Simulation summary

| Formula | Symmetry | System | Theory | Remark | Result | expt. |
|---|---|---|---|---|---|---|
| SnTiTe4 (041) surface | Cmc2_1 | - | r2SCAN+rVV10 | may be polar | specific surface energy 0.29 J/m2 | - |
| Ho5S4 (10-14) surface | R-3m | - | r²SCAN | - | specific surface energy 0.96 J/m2 | - |
| ScIn3S6 | R3 | - | HSE | - | lattice thermal conductivity along the most conductive direction at 300 K from the Boltzmann transport equation with HSE06 2.87 W/(m K) | - |
| In4As3Te | I-42m | - | the Boltzmann equation for a metal (r2SCAN, scaled by Ziman's formula, with PBEsol's spin-orbit correction) | - | phonon contribution to the resistivity at 77 K from Ziman's formula with the r2SCAN functional and any spin-orbit coupling (SOC) correction 8.85 μΩ cm | - |
| Sn5Te6 | C2/m | temperature: 300 | r²SCAN | - | 4ph scattering rate Γ_4ph normalised by the total rate for heat-carrying modes at 300 K (BTE with r2SCAN force constants) 14.3 %; phonon MFP at 50% of cumulative κ_L at 300 K from the Boltzmann transport equation with r2SCAN 10.0 nm | - |
| BiSbTe3 | R3m | - | HSE06+D3 | - | formation energy from the elements -0.19 eV/atom | - |
| VFeSbO6 | P4_2nm | - | r2SCANh | - | calculated electronic band gap 2.37 eV | - |
| tetragonal MoZnSr2O6 | - | - | r²SCAN | - | mean atomic volume 12.4 Å3/atom | volume = 12.46 Å³/atom (diffraction) |